DFT results

We ran PBE on Ba2HfZrS6 in P-3m1 (on the lattice of Ba2HfZrSe6) and found that its mean distance to the nearest neighbour is 2.742 Å and its mean distance from the S site to its 2 nearest neighbours is 2.582 Å.

We ran MEAM (force field) on PdNi in R3̄m and found that its volume is 13.2 Å³/atom.

When CdI2-type platinum diselenide (-1.2% uniaxial strain along [1-100]) is calculated with vdW-DF-cx, the density of states within about 0.2 eV of the Fermi level is 0.248 states/eV per atom.

We ran PBEsol on ordered W₀.₇₅Mo₀.₂₅O₃ in Pmm2 and found that its formation energy is -2.14 eV/atom.

We ran PBE on ordered InP₀.₆₂₅As₀.₃₇₅ in Pm (+2.4% uniaxial strain along [100]) and found that its longest distance from As to its first shell of neighbours is 2.701 Å and its mean transverse strain is -0.425 %.

We ran PBE on a sheet of GeSe (+2% biaxial strain in its plane) and found that its electron affinity is 3.54 eV.

When WNbAl₆ in P4/mmm is calculated with PET-OMat-S (machine-learned potential), the formation energy is -0.28 eV/atom.

We ran r2SCAN on Ga₂Al₄N₃Sb₃ in P3m1 (at 1.5 GPa) and found that its density of states within about 0.4 eV of the Fermi level is 0.262 states/eV per atom.

We ran PBE on PtNiGe2 in Pmc21 (+2% uniaxial strain along [001], other dimensions held) and found that its mean distance to the nearest neighbour is 2.439 Å, its shortest distance from Pt to its first shell of neighbours is 2.478 Å and its longest distance from Pt to its first shell of neighbours is 2.963 Å.

When NiGaZn₂ in P4/mmm (+1% biaxial strain in the (001) plane) is calculated with PBE, the strain normal to the (001) plane is -1.397 %.

We ran PBE on ordered Mg₀.₂₅Zn₀.₇₅O in Pmm2 (-1.5% biaxial strain in the (001) plane) and found that its mean electron effective mass is 0.20 m_e.

We ran PBEsol on titanium mononitride in Fm3̄m (on the lattice of ScN) and found that its density of states within about 0.2 eV of the Fermi level is 0.524 states/eV per atom, its mean Fermi velocity is 5.980 10⁵ m/s, its shear modulus (Hill average) is 115.4 GPa, its Young's modulus (Hill average) is 266.8 GPa, its elastic constant C11 is 246.8 GPa and its elastic constant C12 is 70.52 GPa. Experiment gives unstrained TiN (Fm-3m) a Young's modulus of 343 GPa. Experiment gives unstrained TiN (cubic, Fm-3m) a shear modulus of 192 GPa, a C11 of 625 GPa and a C12 of 165 GPa.

We ran PBE on GeAl₂HfO₆ in P4/mmm and found that its lowest optical phonon at the zone centre (negative if imaginary) is -236.4 cm⁻¹, its mean electronic relative permittivity is 6.946, its long-wavelength refractive index (mean over directions) is 2.636 and its birefringence (extraordinary less ordinary index) is -0.151.

When zinc(II) sulfide in P6₃mc (+1% biaxial strain in the (0001) plane) is calculated with Stillinger-Weber (force field), the energy relative to the unstrained cell is 1.147 meV/atom and the mean in-plane stress, positive in tension is 0.920 GPa.

When HTaO3 in R-3c is calculated with HSEsol, the computed band gap is 3.80 eV. When HTaO3 (phase not stated) is measured, the optical gap is 4.7 eV (powder, described as N-doped, UV-vis diffuse reflectance).

We ran PBE0@PBE on rock-salt RbBr in Fm-3m (-1.5% biaxial strain in the (110) plane) and found that its computed smallest direct gap is 6.091 eV. Measurements on unstrained RbBr (Fm-3m) find a band gap of 7.7 eV (single crystal).

We ran MACE-MPA-0 (machine-learned potential) on KFeSSe in Cc (+3.6% biaxial strain in the (001) plane, other dimensions held) (remark: not the ground state) and found that its energy relative to the unstrained cell is 6.662 meV/atom and its mean in-plane stress, positive in tension is 0.959 GPa.

We ran PBE on Ni in Fm-3m and found that its density of states within about 0.2 eV of the Fermi level is 1.671 states/eV per atom, its mean Fermi velocity is 2.877 10⁵ m/s, its spin polarisation near the Fermi level is -79.71 % and its largest spin moment on one atom is 0.671 μB. In the lab, Ni (Fm-3m) shows an ordered moment of 0.62 μB (for Ni, neutron scattering).

When WZ aluminum arsenide (+3% biaxial strain in the (0001) plane) is calculated with PBE+D3(BJ), the volume is 23.9 Å³/atom. Experimentally, unstrained AlAs (F-43m) has a volume of 22.67 Å³/atom (diffraction).

When ordered Hf₀.₅Ti₀.₅GeSi in F222 (-2.4% biaxial strain in the (001) plane) is calculated with PBE, the lattice constant a is 4.923 Å, the lattice constant b is 8.420 Å, the lattice constant c is 8.996 Å, the density is 7.620 g/cm³, the mean distance to the nearest neighbour is 2.647 Å and the shortest distance from Hf to its first shell of neighbours is 2.672 Å.

We ran PBE on MgCdHgSe₃ in P3m1 and found that its mean electron effective mass is 0.04 m_e.

We ran vdW-DF-cx on calcite-type ScBO3 in R-3c (+2% biaxial strain in the (11-20) plane) and found that its mean electron effective mass is 1.57 m_e.

We ran r2SCAN on ordered Hf₀.₅Zr₀.₅GeO₄ in Pmmm and found that its computed band gap is 1.46 eV.

When ScInN2 in R-3m is calculated with LAK, the formation energy is -1.01 eV/atom.